Computed values

Calculations on NaLi2TaSe4 [P-42m] with r2SCAN+rVV10 yield an average volume per atom of 33.8 Å3/atom.
Calculations on Pt$_{2}$Ag$_{3}$Au [P-3m1, trigonal] with DFT (r2SCAN) yield an average volume per atom of 16.4 Å3/atom.
Calculations on YScNiCu [F-43m, cubic] with DFT (r2SCAN) yield an average volume per atom of 18.1 Å3/atom.
With DFT (r2SCAN), we obtain for NpPuS$_{3}$ [Pnma, orthorhombic] an average volume per atom of 23.0 Å3/atom.
With DFT (r2SCAN), we obtain for BaCoIn$_{3}$ [Pm-3m, cubic] an average volume per atom of 25.8 Å3/atom.
With r2SCAN+rVV10, we obtain for RbLi2ScCl6 [R-3] an average volume per atom of 26.8 Å3/atom.
With r2SCAN+rVV10, we obtain for C$_{8}$H$_{5}$ClN$_{2}$O$_{6}$ [P-1, triclinic] an average volume per atom of 10.8 Å3/atom. Experimentally, it has a volume of 11.34 Å³/atom (93 K, diffraction).
Calculations on Ca$_{3}$PtAl$_{3}$Sn$_{2}$ [P-62m, hexagonal] with DFT (r2SCAN) yield an average volume per atom of 22.5 Å3/atom.